First-principles data

Cs2TeCl6 (space group Fm-3m), Mo substituting for Te, 1 in 4 by LDA → lattice constant a 10.04 Å, mean dopant-site bond length (CN = 6) 2.360 Å, ΔV/V (per-atom volumes) -1.448 %
H2TiZr (space group Pmmm), neutral Zr vacancy, 32-atom cell, from the pure elements by PET-OMat-S (machine-learned potential) → formation energy 2.25 eV
Pb6S3SeTe2 (space group P2/m), (110) surface, 11.5 Å film by PBE → computed Eg (direct) 0.529 eV
KNi2Se2 (space group I4/mmm), (101) surface, 3.7 Å film by LDA → electronic DOS in a window of about ±0.2 eV centered on the Fermi energy 0.884 states/eV per atom
FeMnSSe (space group Pmm2), two-dimensional structure, 1 layer by r²SCAN (remark: doubtful) → electronic DOS in a window of about ±0.2 eV centered on the Fermi energy 0.692 states/eV per atom, near-EF spin polarization 28.52 %, maximum spin magnetic moment on a single atom 2.719 Bohr magnetons
MgAgAs-type AuPbY, (110) surface, 9.5 Å film by PBEsol → mean NN distance 2.867 Å, slab thickness d between the centres of the outermost atoms 7.738 Å, shortest interatomic distance 2.788 Å
MoSi4W (space group Cmmm), (100) surface, 9.0 Å film by PBEsol → work function φ 4.35 eV
K2Te (space group Fm-3m), (111) surface, 4.8 Å film by r²SCAN → surface energy γ 0.16 J/m2
MgN2Ti (space group Pnma) by r²SCAN → lattice constant a 6.076 Å, length of lattice vector b 4.256 Å, cell length c 7.079 Å
Al3AsP2, (100)-oriented film, about 8 Å thick ({110} on the underlying cubic axes) by PBEsol → computed band gap Eg 1.21 eV
AlAs5Ga4 (space group Cm), neutral Ga vacancy (site 4 of 4), 30-atom cell, from the pure elements by PBEsol (remark: doubtful: it includes the strain energy of another functional's geometry) → formation energy 3.68 eV
MoO4W (space group Cm), two-dimensional structure, 2 layers by LDA → computed Eg (direct) 1.491 eV
zinc-blende gallium arsenide by HSE06@PBE → computed largest eigenvalue gap in the neighborhood of the Fermi level 1.204 eV, computed occupied-unoccupied gap 1.204 eV; vs experiment: band gap = 1.42 eV (zincblende, 297 K, earlier measurement quoted from literature)
half-Heusler titanium nickel tin, (110) surface, 4.1 Å film by PBEsol → computed band gap Eg 0.17 eV
MgCdSSe (space group P3m1), (11-20) surface, 4.2 Å film by PBE → conduction band minimum below the vacuum level 3.54 eV
C2NbTa (space group P4/mmm) by LDA → lattice constant a 3.134 Å, cell length c 4.416 Å, crystallographic density Dx 11.40 g/cm^3, mean NN distance 2.208 Å, shortest interatomic distance 2.208 Å
Se (space group P3121), Bi substituting for Se, 1 in 27 by LDA → computed occupied-unoccupied gap 0.000 eV
AgLiNa6S4 (space group P-1), neutral S vacancy (next to 1 Li), 24-atom cell, from the pure elements by MACE-MPA-0 (machine-learned potential) → formation energy 3.91 eV
carbon (C), substitutional N impurity in a sheet, 12.5% N by HSEsol (remark: doubtful) → work function φ 2.92 eV
strontium chloride (SrCl2) (space group Pnnm), (010) surface, 13.3 Å film by r2SCAN+D3(BJ) (remark: doubtful: it includes the strain energy of another functional's geometry) → surface energy γ 0.37 J/m2
3R-CaSi2 (space group R-3m), (10-11) surface, 19.4 Å film by SevenNet-0 (machine-learned potential) → surface energy γ 0.71 J/m2
CrPtTe2 (space group P-3m1), (11-20) surface, 4.2 Å film by PET-OMat-S (machine-learned potential) → surface energy γ 0.16 J/m2
anatase-type zirconium dioxide (space group I41/amd), (100) surface, 8.1 Å film by AM05 → conduction band minimum below the vacuum level 2.97 eV; vs experiment: ZrO2 (phase not stated): electron affinity = 2.5 eV
Pb2SiSn (space group P3m1) by PET-OMAD-S (machine-learned potential) → G_Hill 16.89 GPa, VRH-averaged elastic modulus E 44.16 GPa, elastic stiffness coefficient c11 60.21 GPa, elastic stiffness coefficient c12 29.93 GPa, elastic stiffness coefficient c13 21.64 GPa, elastic stiffness coefficient c33 77.80 GPa